1. anduoite (ruthenium diarsenide), under an applied pressure of 6 GPa: DFT (PBEsol) calculated VBM–CBM gap 0.45 eV [measured: RuAs2 (Pnnm) at ambient pressure: band gap = 0.8 eV (powder, 300 K, optical reflectance)]
2. CuRuTi2 in P4mm, no. 99: DFT (PBEsol) ΔH_f -0.20 eV per atom
3. Mo2TaN3 in P-62m, no. 189: DFT (PBEsol) ρ_calc 11.31 g/cc, nearest-neighbor distance averaged over all atoms 2.180 Å, lattice parameter a 4.982 Å, unit cell dimension c 2.834 Å, mean distance d_avg of the 6 nearest atoms from the Mo site 2.186 Å
4. Al2CuIr in P-6m2, no. 187, using the AgCuAl2 cell parameters: DFT-LDA lowest zone-center optical phonon frequency (negative if imaginary) 66.28 cm^-1
5. thallium gallium diselenide in I4/mcm, no. 140: DFT (PBEsol) second-order elastic constant C33 92.01 GPa, second-order elastic constant C44 14.86 GPa, polycrystalline Poisson's ratio ν (Hill average) 0.287, longitudinal acoustic velocity (polycrystalline average) 2.779 km/s, shear sound speed (polycrystalline) 1.518 km/s, Θ_D (elastic) 171.7 K
6. fluorite-type Ga2Au, +1.5% (001) biaxial strain: vdW-DF-C09 (remark: doubtful) energy difference ΔE with respect to the unstrained lattice 1.431 meV atom⁻¹
7. Sn2Au in Fm-3m, no. 225: PW91 DOS near E_F (about ±0.2 eV) 0.575 states/eV per atom, Fermi velocity averaged over the Fermi surface 9.208 10⁵ m/s
8. calcium digermanide in I4/mmm, no. 139: rev-vdW-DF2 cell volume per atom 24.3 Å³ per atom